Task: estimate the mBEEF result for niobium substituting for tin (Nb_Sn) in ilmenite-type CaSnO3 (site fraction 1/8) (remark: doubtful: it includes the strain energy of another functional's geometry).
Answer: substitution energy -2.32 eV

Q: What does DFT-PBEsol give for silver substituting for molybdenum (Ag_Mo) in MoP2 [No. 36] (Ag doping level: 8.33%)?
A: The electronic density of states near the Fermi level (within about 0.4 eV) is 0.228 states/eV per atom.

Q: What does DFT-r2SCAN give for Mg3PtPd(110) surface [No. 63] (8.8 Å thick)?
A: The E_vac − EF is 3.70 eV.

Task: estimate the DFT-PBEsol result for bismuth substituting for tin (Bi_Sn) in CdSnPSb [No. 1] (site fraction 1/10) (remark: doubtful).
Answer: substitution energy 0.95 eV

Task: estimate the mBEEF result for CaV2O5 [No. 59].
Answer: maximum local spin moment 1.040 Bohr magnetons

Task: estimate the DFT-HSE06 result for the (010) surface of NaSnF2Br [P21/m] (6.1 Å film).
Answer: calculated Eg (direct) 4.584 eV

Q: What does DFT-HSE06 give for oxygen substituting for fluorine (O_F) in NaSrGaF6 [No. 149] (O doping level: 16.7%)?
A: The a is 5.554 Å, the lattice constant c is 5.115 Å, the mean nearest-neighbor distance dNN of the dopant site is 1.927 Å and the change in cell volume per atom is 2.364 %.

Q: What does optB88-vdW give for Cu substituting for Ru in SrRuGe3 [I4mm] (1 in 5)?
A: The electronic density of states near the Fermi level (within about 0.4 eV) is 0.461 states/eV per atom.

Task: estimate the DFT-PBEsol result for vanadium substituting for hafnium (next to 5 Hf, 4 Rh and 4 Zr) in ordered Hf1.5Zr0.5Rh [No. 99] (site fraction 1/12).
Answer: electronic density of states near the Fermi level (within about 0.4 eV) 0.755 states/eV per atom

Task: estimate the DFT-r2SCAN result for Nb2TaW6 [C2/m].
Answer: electronic density of states near the Fermi level (within about 0.4 eV) 0.447 states/eV per atom

Task: estimate the DFT-PBEsol result for Zr3Mn8Al [No. 156].
Answer: a 4.799 Å and lattice constant c 7.968 Å

Task: estimate the SCAN result for Mg2ScTiRh2Pt2 [No. 111] (remark: doubtful: it includes the strain energy of another functional's geometry).
Answer: enthalpy of formation -1.04 eV/atom

Task: estimate the HSE12 result for neutral tellurium on the scandium site (Te_Sc) (9-fold site) in Sc5Si2Te [No. 69] (supercell of 32 atoms).
Answer: electronic density of states near the Fermi level (within about 0.4 eV) 0.668 states/eV per atom

Task: estimate the DFT-HSE06 result for bismuth substituting for zinc (Bi_Zn) in Ti2ZnN MAX phase (site fraction 1/8).
Answer: electronic density of states near the Fermi level (within about 0.4 eV) 0.323 states/eV per atom

Q: What does DFT-HSE06 give for a neutral O interstitial in CdZnTe2 [P-4m2] (32-atom cell) (remark: doubtful)?
A: The calculated widest band gap in the vicinity of the Fermi level is 1.789 eV and the calculated electronic gap between occupied and empty levels is 1.789 eV.

Q: What does DFT-HSE06 give for Si substituting for Al in NaAlI4 [I-4] (1 in 8)?
A: The a is 7.308 Å, the lattice constant c is 11.26 Å, the average distance from the impurity site to the 4 nearest atoms is 2.610 Å and the change in cell volume per atom is 1.159 %.

Q: What does HSE12 give for Mo2NiAl5 [No. 123]?
A: The electronic density of states near the Fermi level (within about 0.4 eV) is 0.297 states/eV per atom.

Task: estimate the SOGGA result for MnCu4In [No. 186].
Answer: electronic density of states near the Fermi level (within about 0.4 eV) 0.362 states/eV per atom, spin polarization ratio near the Fermi energy -3.61 % and maximum local spin moment 3.861 Bohr magnetons
In the lab, MnCu4In (P63mc) shows an ordered moment of 4.5 μB (for Mn, at 22 K, by neutron diffraction).

Task: estimate the r2SCAN0 result for SrSnS2 [No. 26].
Answer: calculated widest band gap in the vicinity of the Fermi level 1.120 eV and calculated electronic gap between occupied and empty levels 1.120 eV

Task: estimate the r2SCAN+D3(BJ) result for gold substituting for selenium (Au_Se) (site 2 of 2) in GaSe [No. 187] (site fraction 1/16) (remark: doubtful: the moment doesn't fit the electron count, so bands are partly filled on this k-mesh).
Answer: net spin magnetic moment per cell 0.778 Bohr magnetons and maximum local spin moment 0.090 Bohr magnetons

Task: estimate the DFT-r2SCAN result for the neutral cobalt vacancy (V_Co) (site 4 of 4) in Mn4Co8GaSi3 [No. 166] (supercell size: 48 atoms, reference: pure elements).
Answer: defect formation energy 1.74 eV

Task: estimate the DFT-HSE06 result for Pb substituting for Al (site 2 of 2) in InAl4Te7 [Pmn21] (1 in 16).
Answer: calculated widest band gap in the vicinity of the Fermi level 0.635 eV and calculated electronic gap between occupied and empty levels 0.000 eV

Task: estimate the rigid-ion Morse (force field) result for SrCoGe2O6 [No. 15].
Answer: bulk elastic modulus 85 GPa

Q: What does DFT-PBEsol give for cadmium substituting for zinc (Cd_Zn) (site 1 of 4) in Ir2AgZn9 [No. 123] (site fraction 1/36)?
A: The electronic density of states near the Fermi level (within about 0.4 eV) is 0.296 states/eV per atom.